DFT results

Task: estimate the r²SCAN result for La₅Pt₂O₁₂ in C2/m (remark: the magnetic order is undecided).
Answer: magnetic moment 0.1 μ_B/atom

Q: What does r²SCAN give for Rb₂LiAlF₆ in Fm3̄m?
A: The magnetic moment is 0.0 μ_B/atom.

Task: estimate the r²SCAN result for the (0001) surface plane of LuMgAg in P6̄2m.
Answer: surface energy per unit area 1.1 J/m²

Task: estimate the HSE06 result for LaMoO₃ in Pnma (temperature: 300).
Answer: 4-phonon scattering normalised by total scattering for heat-transporting modes at 300 K (phonon Boltzmann equation, HSE06 hybrid DFT) 6.9 % and phonon MFP at 50% of cumulative κL at 300 K from the HSE06 Boltzmann transport equation 38.3 nm

Q: What does r2SCAN+rVV10 give for Ga₂SeS in P6̄m2?
A: The ρ_calc is 4.51 g/cc, the energy relative to the most stable decomposition products is 12 meV atom⁻¹ and the atomisation energy per atom is 3.67 eV atom⁻¹.

Task: estimate the HSE06 result for Ag2CdGeTe3Se in Cm.
Answer: computed bandgap 0.6 eV

Q: What does r²SCAN give for natrotantite (Na₂Ta₄O₁₁)?
A: The formation energy per atom is -3.0 eV atom⁻¹.

Q: What does r²SCAN give for A15 V₃Pt?
A: The formation energy per atom is -0.5 eV atom⁻¹.

Task: estimate the r2SCAN+rVV10 result for Ca₂PbSnTe₄ in I4̄m2.
Answer: magnetic moment 0.0 μ_B/atom

Task: estimate the r²SCAN result for LaAu₂Zn₃ in P6/mmm.
Answer: ρ_calc 10.53 g/cc, energy relative to the most stable decomposition products 5 meV atom⁻¹, atomisation energy per atom 3.07 eV atom⁻¹ and DOS at EF 0.52 per eV per atom

Q: What does r²SCAN give for the (110) surface plane of PtAg₈ in I4/mmm?
A: The surface energy per unit area is 1.0 J/m².

Task: estimate the AMSET without the carriers' screening of phonons (r2SCAN's bands fitted to HSE06's, with spin-orbit coupling) result for SrAgTeF in P4/nmm.
Answer: p-type carrier mobility at 600 K computed with AMSET 7 cm²/(V s), peak thermoelectric power factor (PF) for holes calculated with AMSET at 600 K 3.5 μW/(cm K²), Seebeck coefficient calculated with AMSET at 600 K and a hole concentration of 10¹⁹ cm⁻³ 363 μV K⁻¹, peak p-type ZT at 600 K with an assumed lattice thermal conductivity 0.16, AMSET hole mobility along the second-best axis at 600 K 10 cm²/(V s) and polar optical phonon scattering rate of holes in the pure crystal at 600 K 364.4 per ps

Q: What does AMSET without the carriers' screening of phonons (r2SCAN's bands fitted to HSE06's, with spin-orbit coupling) give for Mg₂TeSe in R3m?
A: The μn at 900 K from AMSET is 37 cm²/(V s), the n-type PF_max at 900 K calculated with AMSET is 5.0 μW/(cm K²), the Seebeck coefficient calculated with AMSET at 900 K and an electron concentration of 10¹⁹ cm⁻³ is -256 μV K⁻¹, the maximum figure of merit zT under electron doping at 900 K using an assumed lattice thermal conductivity is 0.30, the AMSET-calculated n-type mobility at 900 K along the axis with the second-highest mobility is 37 cm²/(V s) and the polar optical phonon scattering rate of electrons in the pure crystal at 900 K is 187.5 per ps.

Task: estimate the r²SCAN result for the (358̄1) surface plane of W₆Mo in R3̄.
Answer: surface energy per unit area 3.6 J/m²

Task: estimate the rev-vdW-DF2 result for Sc₃Hf₂N₄ in P3̄m1.
Answer: ρ_calc 7.86 g/cc, energy relative to the most stable decomposition products 59 meV atom⁻¹ and DOS at EF 0.48 per eV per atom

Q: What does r2SCAN+rVV10, from the Fermi surface give for Cd₂SbTe in P6̄m2?
A: The average plasma frequency is 4.62 eV.

Q: What does r2SCAN+rVV10 give for Bi2(SeO3)3 in P21/c?
A: The shear modulus G is 23 GPa and the Young modulus is 58 GPa.

Q: What does r²SCAN give for Sc₇Ge₂Te₂ in Imm2?
A: The shear modulus G is 42 GPa and the Young modulus is 107 GPa.

Task: estimate the r2SCAN+rVV10 result for Bi2MoO6 in Pca21.
Answer: incompressibility 59 GPa

Task: estimate the r2SCAN+rVV10 result for the (001) surface plane of scheelite-type YAsO₄.
Answer: surface energy per unit area 1.1 J/m²

Q: What does r2SCAN with the coupling to phonons give for LiCu₂Si in Fm3̄m?
A: The γ (r2SCAN) is 2.61 mJ/(mol K²).

Task: estimate the r2SCAN+U result for CaVO₂ in R3̄m.
Answer: computed Kane energy at the minimum direct band gap 0.08 eV, computed absorption onset relative to the band gap 0.10 eV, Δn(589 nm) 0.138 and refractive index at a wavelength of 589 nm 2.36

Task: estimate the r2SCAN+rVV10 result for scheelite-type SrMoO₄.
Answer: mean atomic volume 14 Å³/atom
Measurements on it find a volume of 14.64 Å³/atom (298 K, diffraction).

Task: estimate the r2SCAN+rVV10 result for W7MoSe16 in P-6m2.
Answer: formation energy per atom -0.6 eV atom⁻¹